Crystal & Space group & Case & Theory & Remark & Result & experiment \\
\hline
ordered In0.5Ga0.5S & - & atomically thin sheet, +3% uniaxial strain in its plane, at right angles to a shortest lattice vector, other dimensions held & DFT-PBEsol & doubtful & VBM depth below vacuum 6.11 eV & - \\
scandium orthoniobate & P-4m2, tetragonal & at 4 GPa & GW (G₀W₀@PBE) & - & calculated band gap 2.90 eV & ScNbO4 (P2/c): optical gap 4.8 eV (from a fit with excitons, not a Tauc plot, at room temperature, by diffuse reflectance, on a powder) \\
SmAlGe & I41md & - & DFT-PBE & - & N(E) within ~0.2 eV of EF 2.738 states/eV per atom; spin polarization near the Fermi level 87.34 %; highest spin magnetic moment among all atomic sites 5.414 μ_B & - \\
ordered GaAs0.5Sb0.5 & Pmm2, orthorhombic & +2% biaxial strain in the (001) plane & DFT-PBEsol & - & calculated band gap 0.00 eV & unstrained GaAs0.5Sb0.5 (alloy, F-43m): band gap 0.81 eV \\
Mg2CdZnO4 & P3m1, trigonal & - & DFT-PBEsol & - & E_form -1.95 eV atom⁻¹ & - \\
Bi3SbSe6 & - & atomically thin sheet & HSE06@PBE & - & conduction band minimum below the vacuum level 4.90 eV & - \\
yttrium diboride & P6/mmm, hexagonal & on the lattice of MgB2 & DFT-PBE & - & N(E) within ~0.2 eV of EF 0.409 states/eV per atom; mean carrier speed at the Fermi energy 5.556 10⁵ m/s; intraband plasma frequency ωp (isotropic average) 6.230 eV; ab-plane unscreened plasma frequency 6.437 eV; bare c-axis plasma frequency ωp,c 5.794 eV; (ρλ)_avg over directions 7.703 10⁻¹⁶ Ω m² & - \\
CoNiSi & F-43m, cubic & - & rSCAN & - & net magnetization 0.64 μ_B/atom & - \\
Ni4MgGa & P-6m2, hexagonal & at 10 GPa & rSCAN & - & N(E) within ~0.2 eV of EF 0.634 states/eV per atom & - \\
W2MoSi6 & C2/m, monoclinic & - & DFT-PBEsol & - & E_form -0.49 eV atom⁻¹ & - \\
HfCl4 & P2/c & -1% uniaxial strain along [001] & optB88-vdW & - & conduction-band effective mass 2.51 m_e & - \\
zinc hexafluorostannate & Pm, monoclinic & - & r2SCAN+D3(BJ)-ATM & - & conduction-band effective mass 0.49 m_e & - \\